Calculated properties

Within r2SCAN meta-GGA, Be1 Cs1 O4 P1 in Pnma, No. 62 is found to have a Be NQCC (absolute value) of 0.120 MHz, a frequency of the uppermost Be NQR line of 0.062 MHz, an electric field gradient V_zz at P of 0.57 ×10²¹ V/m² and an asymmetry parameter of the electric field gradient at P of 0.54.

Within r2SCAN meta-GGA, Al1 In2 Y2 in P4/mbm, No. 127 is found to have a mean Bader charge on yttrium atoms of 1.52 e, a mean Bader charge on indium atoms of -1.47 e and a mean Bader charge on aluminum atoms of -0.08 e.

Within r2SCAN+rVV10, Bi3SCl7 in P3m1 is found to have a S NQCC (absolute value) of 3.22 MHz and a frequency of the uppermost S NQR line of 1.61 MHz.

Within r2SCAN meta-GGA, Cr3Si-type Ta3Pt is found to have an elastic constant C11 of 463 GPa, an elastic constant C12 of 128 GPa and an elastic constant C44 of 81.1 GPa.

F1 Pt1 S4 in P-1, No. 2 was studied in r2SCAN+rVV10, where its elastic constant C11 equals 98.3 GPa, its elastic constant C12 equals 14.3 GPa, its elastic constant C13 equals 9.5 GPa, its elastic constant C22 equals 136 GPa, its elastic constant C23 equals 10.6 GPa and its elastic constant C33 equals 15.8 GPa.

Within r2SCAN+U, CsNaFe9(PO4)6F2 in P-1 is found to have a calculated direct gap E_g^dir of 2.80 eV.

La5Se5S in C2/m was studied in r2SCAN+rVV10, where its lanthanum 5d occupation number per atom equals 2.0, its lanthanum 4f occupation number per atom equals 0.2, its E_F-referenced center of mass of the occupied La 4f partial DOS equals -2.74 eV, its selenium 4p occupation number per atom equals 4.5, its E_F-referenced center of mass of the occupied Se 4p partial DOS equals -3.74 eV and its sulfur 3p occupation number per atom equals 4.5.

Within r2SCAN shifted to the HSE06 gap, KAg5S3 in P-62c is found to have a calculated absorption threshold measured from the band-gap energy of 0.71 eV, a lowest photon energy with direct absorption coefficient α_dir ≥ 10 μm⁻¹ of 2.57 eV, a direct absorption coefficient at 589 nm of 2.9 per μm and an ideal solar cell efficiency for a 0.5 μm thick absorber with direct absorption only of 13.7 %.

ScRh6Ga5 in Cmmm was studied in r2SCAN meta-GGA, where its scandium 3d occupation number per atom equals 1.8, its E_F-referenced center of mass of the occupied Sc 3d partial DOS equals -3.42 eV, its rhodium 4d occupation number per atom equals 8.4, its E_F-referenced center of mass of the occupied Rh 4d partial DOS equals -3.24 eV, its gallium 4s occupation number per atom equals 1.0 and its E_F-referenced center of mass of the occupied Ga 4s partial DOS equals -8.14 eV.

YMg2Ag4Zn in R-3m was studied in r2SCAN meta-GGA, where its DOS at the Fermi level equals 0.43 per eV per atom.

Within r2SCAN meta-GGA, O2 Sn1 in I4/m, No. 87 is found to have a G of 36.4 GPa, a modulus of elasticity in tension of 98.2 GPa, a Poisson ratio of 0.35, a density of 5.53 g/cm³, an incompressibility K of 105 GPa and a universal elastic anisotropy index of 7.1. Measurements on O2 Sn1 (P42/mnm) find a shear modulus of 101 GPa (single crystal, Voigt-Reuss-Hill average of ultrasonic elastic constants), a Young's modulus of 233 GPa, a Poisson's ratio of 0.29 (298 K) and a bulk modulus of 205 GPa. Measurements on O2 Sn1 (cassiterite, P42/mnm) find a density of 6.95 g/cm³ (single crystal).

Within r2SCAN meta-GGA, Ni6 Zn1 Zr2 in C2/m, No. 12 is found to have an average Bader volume per Zr atom of 13.3 Å^3, an average Bader volume per Ni atom of 13.0 Å^3 and an average Bader volume per Zn atom of 11.9 Å^3.

Os3 Pa1 Sc2 in P-3m1, No. 164 was studied in r2SCAN meta-GGA, where its DOS at E_F with SOC equals 0.31 per eV per atom.

Within r2SCAN meta-GGA, Ga1 In5 Sn2 in Pbam, No. 55 is found to have a d_NN(Ga–Sn) of 3.04 Å, a d_NN(In–Ga) of 3.05 Å, a shortest In–In bond length of 3.29 Å and a d_NN(In–Sn) of 3.32 Å.

La2 Sn3 Zn2 in Cmcm, No. 63 was studied in r2SCAN meta-GGA, where its CIELAB lightness L* equals 80, its a* value equals 0.00, its CIELAB b* equals 1 and its chroma (C*_ab) equals 1.

Within HSE06 hybrid DFT, C12H11IN2O in P-1, No. 2 is found to have a calculated VBM–CBM gap of 3.95 eV.

HoWB4 in Pbam was studied in HSE06 hybrid DFT (remark: 4f levels left out), where its calculated VBM–CBM gap equals 0.40 eV.

Within r2SCAN shifted to the HSE06 gap, HfZrON2 in I4mm is found to have a refractive index n (λ → ∞) of 2.21, an electronic dielectric constant of 4.89, a real part of the complex refractive index at 589 nm of 2.31, a birefringence in the long-wavelength limit of 0.252, a birefringence Δn at 589 nm of 0.334 and an Abbe coefficient of 14.

In2 La6 Pd1 in P-62m, No. 189 was studied in r2SCAN meta-GGA, where its volume dependence of the magnetic moment, ∂ln m/∂ln V equals 6.98 and its incompressibility K equals 32.9 GPa.

Within r2SCAN meta-GGA, Co2 In5 Mg4 in P2/m, No. 10 is found to have a Co 3d PDOS at E_F (states/eV/Co atom) of 0.62, an In 5s PDOS at E_F (states/eV/In atom) of 0.074 and an In 5p PDOS at E_F (states/eV/In atom) of 0.41.

La2 Pu1 Te6 Tl3 in C2/m, No. 12 was studied in r2SCAN+rVV10, where its largest sphere-integrated spin magnetisation equals 4.99 μ_B.

Within r2SCAN meta-GGA, Se5 Y2 Zr1 in Pnma, No. 62 is found to have an electric field gradient V_zz at Y of 3.17 ×10²¹ V/m², an asymmetry parameter of the electric field gradient at Y of 0.93, an electric field gradient V_zz at Zr of 3.82 ×10²¹ V/m², an asymmetry parameter of the electric field gradient at Zr of 0.71, a Zr NQCC (absolute value) of 16.2 MHz and a frequency of the uppermost Zr NQR line of 4.50 MHz.

Au1 Y3 Zn2 in P4/mmm, No. 123 was studied in r2SCAN meta-GGA, where its average Bader volume per Y atom equals 16.9 Å^3, its average Bader volume per Au atom equals 31.3 Å^3 and its average Bader volume per Zn atom equals 27.2 Å^3.

Within r2SCAN+rVV10, Ca1 Ce1 Na2 Te4 in P2/m, No. 10 is found to have a volume per atom of 32.0 Å3/atom.